{"compound": "Ca4Pt4ZnCd", "space_group": "Pmmn", "system": "superlattice, 2/2 stacking", "method": "PET-OMAD-S (machine-learned potential)", "incompressibility [GPa]": 83}
{"compound": "InBiSe2", "space_group": "R-3m", "method": "N12", "incompressibility [GPa]": 36}
{"compound": "IrGeP", "space_group": "Pmn2_1", "method": "PET-OMAD-S (machine-learned potential)", "incompressibility [GPa]": 175}
{"compound": "Sc3Ru2Fe", "space_group": "P4/mmm", "method": "MACE-MPA-0 (machine-learned potential)", "incompressibility [GPa]": 117}
{"compound": "CuInSeS", "space_group": "Pm", "system": "superlattice, 2/2 stacking", "method": "DFT-r2SCAN", "incompressibility [GPa]": 67}
{"compound": "rock salt scandium mononitride", "method": "vdW-DF-cx", "incompressibility [GPa]": 209, "lab value": "bulk modulus 221 GPa (powder, synchrotron XRD in a diamond anvil cell to 53.9 GPa)"}
{"compound": "SrIrRhB2", "space_group": "F222", "system": "superlattice, 1/1 stacking", "method": "SevenNet-l3i5 (machine-learned potential)", "incompressibility [GPa]": 145}
{"compound": "Au3GaTe2Se2", "space_group": "Fmm2", "system": "1 + 1 superlattice", "method": "PET-OMat-S (machine-learned potential)", "incompressibility [GPa]": 57}
{"compound": "Fe3Ni3C2", "space_group": "P321", "system": "superlattice, 1/1 stacking", "method": "SevenNet-l3i5 (machine-learned potential)", "incompressibility [GPa]": 203}
{"compound": "FeReAu2Ga4", "space_group": "P2/m", "system": "superlattice, 2/2 stacking", "method": "PET-OMat-S (machine-learned potential)", "incompressibility [GPa]": 125}
{"compound": "Y2SnGe", "space_group": "Amm2", "system": "superlattice, 1/1 stacking", "method": "MACE-MPA-0 (machine-learned potential)", "incompressibility [GPa]": 69}
{"compound": "Rb2SrCaAsP", "space_group": "Pm", "system": "superlattice, 2/2 stacking", "method": "PET-OMat-S (machine-learned potential)", "incompressibility [GPa]": 20}
{"compound": "Ca2ZrPbO6", "space_group": "C2/m", "method": "SevenNet-l3i5 (machine-learned potential)", "incompressibility [GPa]": 132}
{"compound": "Li2GeSe3", "space_group": "Cc", "method": "PET-OMAD-S (machine-learned potential)", "incompressibility [GPa]": 28}
{"compound": "Y2Pt2NiPdIn2", "space_group": "P3m1", "system": "superlattice, 1/1 stacking", "method": "MACE-MPA-0 (machine-learned potential)", "incompressibility [GPa]": 103}
{"compound": "BaPt2CuAgAu", "space_group": "Cccm", "system": "superlattice, 1/1 stacking", "method": "DFT-PBEsol", "incompressibility [GPa]": 112}
{"compound": "LiCo2Si", "space_group": "Fm-3m", "method": "HSE12s", "incompressibility [GPa]": 198}
{"compound": "Ca2LiCdGa6", "space_group": "P-4m2", "system": "superlattice, 1/1 stacking", "method": "PET-MAD-S 1.6 (machine-learned potential)", "incompressibility [GPa]": 53}
{"compound": "Mg3ZnS2Te2", "space_group": "Pmm2", "method": "PET-MAD-S 1.6 (machine-learned potential)", "incompressibility [GPa]": 47}
{"compound": "K6OSeS", "space_group": "P-3m1", "system": "superlattice, 2/2 stacking", "method": "DFT-PBEsol", "incompressibility [GPa]": 21}
{"compound": "Al2NbVO8", "space_group": "Pmma", "system": "2 + 2 superlattice", "method": "PET-MAD-S 1.6 (machine-learned potential)", "incompressibility [GPa]": 192}
{"compound": "SrMg2SnGe", "space_group": "I4mm", "system": "superlattice, 1/1 stacking", "method": "PET-OMat-S (machine-learned potential)", "incompressibility [GPa]": 40}
{"compound": "HfNi4Ag", "space_group": "F-43m", "method": "PET-OMat-S (machine-learned potential)", "incompressibility [GPa]": 176}
{"compound": "NbAlCo4", "space_group": "F-43m", "system": "superlattice, 1/1 stacking", "method": "PET-OMat-S (machine-learned potential)", "incompressibility [GPa]": 205}